Simulation summary

AuCuO2Rb6 (space group #187), (0001) plane strained biaxially by +3.6% / PET-MAD-S 1.6 (machine-learned potential) / volume 37 Å³ per atom
Mn4O5 (space group #63) / GGA-PBE (remark: not the ground state) / volume 10 Å³ per atom
CdCl6Cs2Sn (space group #123) / GGA-PBEsol / volume 31 Å³ per atom
FeB2 (space group Pnma), +1% biaxial strain in the (010) plane / GGA-PBEsol / volume 7 Å³ per atom [experiment: unstrained FeB2 (P6/mmm): volume 8.12 Å³/atom (diffraction)]
NiAs-type CoS (space group P63/mmc) / PET-OMat-S (machine-learned potential) / volume 13 Å³ per atom [experiment: volume 12.66 Å³/atom (diffraction)]
KLaSn2O6 (space group P4/mmm), -2% uniaxial strain along [001] / GGA-PBEsol / volume 13 Å³ per atom
AlCaHgLi (space group #216) / GGA-PBEsol / volume 20 Å³ per atom
aluminum phosphide (space group #187) / r²SCAN / volume 17 Å³ per atom
ordered Hg3P0.5As0.5 (space group #187), pressure: 2 GPa / PBE+D3(BJ) / volume 21 Å³ per atom
CGeSiSn (space group #156) / PET-MAD-S 1.6 (machine-learned potential) / volume 18 Å³ per atom
BaO2STi (space group #6) / LDA / volume 17 Å³ per atom
InSi (space group #225) / PET-MAD-S 1.6 (machine-learned potential) / volume 22 Å³ per atom